As measured, Ca2CuO3 (Immm) has a = 3.259, b = 3.779, c = 12.239 Å (diffraction, on the paper's own axes). As measured, Ca2CuO3 (Immm) at ambient pressure has a density of 4.21 g/cm³ (single crystal, X-ray density). DFT-r2SCAN gives Ca₂CuO₃ (dicalcium cuprate) (Immm) (under 15 GPa) a lattice constant a of 3.080 Å, a lattice constant b of 3.690 Å, a lattice constant c of 11.82 Å, a density of 4.738 g/cm³, a mean distance to the nearest neighbour of 1.996 Å and a shortest distance from Ca to its first shell of neighbours of 2.236 Å.
DFT-r2SCAN gives Ti3SnO8 (P2) (+0.75% uniaxial strain along [100]) a lattice constant a of 4.639 Å, a lattice constant b of 5.576 Å, a lattice constant c of 4.971 Å, a density of 5.040 g/cm³, a mean distance to the nearest neighbour of 1.907 Å and a shortest distance from Ti to its first shell of neighbours of 1.863 Å.